First-principles data

With PET-MAD-S 1.6 (machine-learned potential), we obtain for SbSe (space group Fm3̄m) a cell volume per atom of 26.4 A^3/atom. Calculations on Zn2BiBr (space group R-3m) (at 2 GPa) with DFT-LDA yield a cell volume per atom of 22.1 A^3/atom. With PBE+U, we obtain for TlV3O8 (space group P21/m) a cell volume per atom of 15.2 A^3/atom. As measured, TlV3O8 (P21/m) has a volume of 13.55 Å³/atom (diffraction). Calculations on ZrSn4S8Se2 (space group P3m1) with PBE+D3(BJ) yield a cell volume per atom of 23.0 A^3/atom. With DFT (PBEsol), we obtain for Cu2O (space group Pn-3m) a cell volume per atom of 12.6 A^3/atom. Experimentally, it has a volume of 12.97 Å³/atom (diffraction). With PBE+U, we obtain for Sr₂Mn₂Ni₅F₁₈ (space group P1̄) a cell volume per atom of 12.9 A^3/atom. With DFT (PBE), we obtain for Fe₂Co₃Pt₃ (space group P4̄m2) (-2.4% uniaxial strain along [001]) a cell volume per atom of 13.0 A^3/atom. With DFT (PBEsol), we obtain for MnFePtCo (space group P4mm) a cell volume per atom of 12.7 A^3/atom. With DFT (PBE), we obtain for Sn₃SiGe₄ (space group Amm2) a cell volume per atom of 28.0 A^3/atom. With PET-MAD-S 1.6 (machine-learned potential), we obtain for L12 Mg3In (space group Pm-3m) a cell volume per atom of 22.2 A^3/atom. Calculations on Cu₂TaNbS₆ (space group Pmc2₁) (+1.6% uniaxial strain along [010]) with PET-OMAD-S (machine-learned potential) yield a cell volume per atom of 19.1 A^3/atom. Calculations on Li₂TiMoO₆ (space group Pmm2) with DFT (PBE) yield a cell volume per atom of 12.6 A^3/atom. With DFT (PBEsol), we obtain for Pb2HfRuO6 (space group I4/m) a cell volume per atom of 12.9 A^3/atom. Calculations on tellurium-I (-2% uniaxial strain along [1-100]) with PBE+D3(BJ) yield a cell volume per atom of 31.6 A^3/atom. As measured, unstrained Te (P3221) has a volume of 33.77 Å³/atom (diffraction). With LAK, we obtain for BeAl (space group P-6m2) (at 4 GPa) a cell volume per atom of 12.2 A^3/atom. With DFT (PBE), we obtain for RuGe (space group F-43m) a cell volume per atom of 20.7 A^3/atom. With PET-MAD-S 1.6 (machine-learned potential), we obtain for Ge₅HfN₈ (space group Pm) a cell volume per atom of 13.1 A^3/atom. With DFT (PBE), we obtain for WSiC₂ (space group R3m) a cell volume per atom of 11.8 A^3/atom. Calculations on hcp copper with GFN1-xTB (tight binding) yield a cell volume per atom of 14.0 A^3/atom. In experiments on Cu (Fm-3m), the volume is 11.81 Å³/atom (diffraction). With DFT (PBEsol), we obtain for Cs₂Tl₂Br₃Cl₃ (space group Fmm2) a cell volume per atom of 36.0 A^3/atom. Calculations on VMnAl₂B₂ (space group Amm2) with PET-OMat-S (machine-learned potential) yield a cell volume per atom of 10.6 A^3/atom. Calculations on W₂MoGeSi₅ (space group Cm) with DFT (PBE) yield a cell volume per atom of 13.9 A^3/atom. Calculations on PbTiSb₂ (space group R3m) (-2.4% uniaxial strain along [0001]) with DFT (PBE) yield a cell volume per atom of 36.4 A^3/atom. Calculations on L12 TaCo3 (space group Pm-3m) with EAM (force field) yield a cell volume per atom of 12.3 A^3/atom. When it is measured, the volume is 12.36 Å³/atom (diffraction).